{"compound": "rock-salt SrSe", "space_group": "Fm-3m", "method": "PBE+D3", "cell volume per atom [Å^3/atom]": 30.4, "experiment": "volume 30.23 Å³/atom (diffraction)"}